Computed values

SnAg4Sb (space group P4/mmm) by HSE06 (remark: doubtful) => DOS within ~0.2 eV of EF 0.351 states/eV per atom
IrLiNa2Br6 (space group P-3m1) by PBEsol => conduction-band effective mass 0.89 m₀
HgCdTe2 (space group I-42d) by HSE06 => calculated min. direct gap 0.691 eV
Ca3NBi (space group P63/mmc) by r2SCAN => heat of formation -1.17 eV per atom
K2SbBr5 (space group C2) by HSE06 => calculated energy gap 2.51 eV
TiN (space group P-62m) by PET-OMat-S (machine-learned potential) => mean atomic volume 10.6 Å³ per atom [experiment: TiN (Fm-3m): volume = 9.51 Å³/atom (diffraction)]
B2NP (space group Pmn21) by r2SCAN => mean atomic volume 8.6 Å³ per atom
TaRbOIBr3 (space group P1) by r2SCAN+D3(BJ) => heat of formation -1.84 eV per atom
ZnIn4As4Se (space group R3m) by HSE06 => calculated min. direct gap 0.506 eV
AgCd2AlS4 (space group I-42m) by WC (remark: doubtful) => hole effective mass (harmonic mean over directions) 1.256 m₀
VB (space group Pnma) by LDA => DOS within ~0.2 eV of EF 0.275 states/eV per atom
Hf2GeS4Se2 (space group Cm) by HSE06+D3(BJ) => lowest zone-center optical phonon frequency (negative if imaginary) 55.91 cm-1
Si3CN4 (space group Pm) by PBEsol+D3 => hole effective mass (harmonic mean over directions) 0.564 m₀
Ba2CaSbBr2Cl (space group P4/mmm), on the lattice of Sr2CaSbBr2Cl by PBEsol => calculated energy gap 0.27 eV
CdZn2BeTe4 (space group P-42m) by evGW@r2SCAN => calculated min. direct gap 2.677 eV
HfK2H6 (space group P-62m) by HSE06 => calculated energy gap 4.90 eV